DFT results

With PET-OMat-S (machine-learned potential), we obtain for Co3Ni2Si10 [R-3m] a ΔE_f of -0.43 eV atom⁻¹.

Calculations on Co₂Mo [#227] ((001) biaxial strain, ε = +2.4%) with DFT-PBEsol yield an atomic volume of 12.0 Å³ per atom.

Calculations on HfO2 [P42/nmc] (at 20 GPa) with DFT-PBE yield a volume strain ε_V of -8.537 %.

Calculations on RbK2VO4 [P-1] with DFT (r2SCAN) yield a largest local spin magnetic moment μ_spin of 0.000 μ_B.

With SCAN, we obtain for L10 CoPt [#123] (remark: not the ground state) a net spin moment of 0.00 μB/atom. In experiments on it, the net moment is 1.2 μB/atom.

Calculations on CsInO2 [P63/mmc] with GW (G0W0@PBE) yield a computed band gap of 3.35 eV.

With DFT-PBEsol, we obtain for Heusler MnRu₂Si [#225] ((001) biaxial strain, ε = -1.5%) an average DOS within approximately ±0.2 eV of the Fermi level of 0.559 states/eV per atom, a mean Fermi speed of 3.038 10⁵ m/s, a spin polarisation near the Fermi level of 93.12 %, a largest local spin magnetic moment μ_spin of 2.817 μ_B, a strain energy per atom of 7.644 meV atom⁻¹ and an average in-plane stress (σ_xx + σ_yy)/2 (tensile > 0) of -6.484 GPa.

With DFT-PBE, we obtain for Al₄As₃Sb [#215] ((001) biaxial strain, ε = -0.75%) a strain energy per atom of 0.909 meV atom⁻¹ and an average in-plane stress (σ_xx + σ_yy)/2 (tensile > 0) of -0.752 GPa.